DFT results

According to GGA-PBEsol, Cr$_{6}$Cu$_{2}$CN (Fm$\bar{3}$m) has a computed energy gap of 0.00 eV.
According to RPBE, TaPtS$_{4}$ (P2/m) has a computed energy gap of 0.00 eV.
According to GGA-PBE, CdSnTe2 (P4mm) has a computed energy gap of 0.00 eV.
According to GW (G0W0 from LDA), PbSnO$_{2}$ (P4mm) ((001) biaxial strain, ε = +3.6%) has a computed energy gap of 1.80 eV.
According to HSE06@PBE, MgGa$_{2}$GeN$_{4}$ (I$\bar{4}$) ((001) biaxial strain, ε = +1.5%) has a computed energy gap of 3.16 eV.
According to PBE0, Ga$_{2}$PAs (R3m) (at the lattice parameters of In$_{2}$PAs) has a computed energy gap of 0.75 eV. Experiment gives unstrained Ga2PAs (alloy, F-43m) a band gap of 2.0 eV (300 K).
At the LAK level, SiC (P$\bar{6}$m2) (-1% uniaxial deformation along [1$\bar{1}$00]) shows a computed energy gap of 2.32 eV. In the lab, unstrained SiC (α, P63mc) shows a band gap of 2.9 eV (indirect, approximate).
At the GW (G0W0 from PBE) level, In2GaP3 (P3m1) (+1.5% uniaxial strain along [0001]) shows a computed energy gap of 1.15 eV.
According to RPBE+D3, AlB$_{3}$N$_{4}$ (Pmm2) has a computed energy gap of 2.49 eV.
According to HSE06@PBE, Cs$_{2}$Ca$_{2}$Cl$_{3}$Br$_{3}$ (Pmm2) has a computed energy gap of 5.84 eV.
According to GGA-PBEsol, PbSnOF$_{2}$ (Pmmn) has a computed energy gap of 1.99 eV.
According to HSE, Ba$_{2}$TiSnO$_{6}$ (Amm2) (+2.4% uniaxial deformation along [100]) has a computed energy gap of 3.60 eV.
According to HSEsol, a two-dimensional structure of VSe$_{2}$ (uniaxially strained by +1% along a shortest lattice vector) (remark: not the ground state) has a computed energy gap of 0.00 eV.
According to GGA-PBEsol, Pb$_{2}$HfTiO$_{6}$ (Pmm2) (+1.5% uniaxial deformation along [010]) has a computed energy gap of 2.23 eV.
According to rev-vdW-DF2, NiP$_{2}$SiSe$_{6}$ (C2) has a computed energy gap of 0.00 eV.
According to HSEsol, CdZnS$_{2}$ (P3m1) ((0001) biaxial strain, ε = -4.5%) has a computed energy gap of 1.98 eV.
According to GGA-PBE, Cd$_{3}$Mg$_{3}$S$_{5}$Te (P3m1) (sheared by +6.75% between the [0001] and [1$\bar{1}$00] axes) has a computed energy gap of 0.27 eV.
At the GGA-PBEsol level, HfZrSnO6 (P3m1) (at 5 GPa) shows a computed energy gap of 2.62 eV.
At the HSE06@PBE level, WMo3S8 (Pmm2) shows a computed energy gap of 1.41 eV.
According to HSE06@PBE, a two-dimensional structure of W$_{2}$MoSe$_{6}$ (at the lattice parameters of W$_{2}$MoS$_{6}$) has a computed energy gap of 1.95 eV.
At the HSE level, GaAl$_{7}$P$_{8}$ (Pm) (-2% uniaxial deformation along [010]) shows a computed energy gap of 2.35 eV.
At the GGA-PBEsol level, CNb$_{2}$ (P$\bar{3}$m1) shows a computed energy gap of 0.00 eV. Measurements on NbC0.5 (alloy, orthorhombic) find a band gap of 0 eV (a metal, no gap).
At the PBE0 level, Hf$_{3}$Ge$_{3}$N$_{8}$ (R3) shows a computed energy gap of 3.22 eV.
According to GGA-PBEsol, Zn$_{2}$SeTe (R3m) has a computed energy gap of 0.54 eV. When ZnSe0.5Te0.5 (alloy, F-43m) is measured, the band gap is 2.12 eV.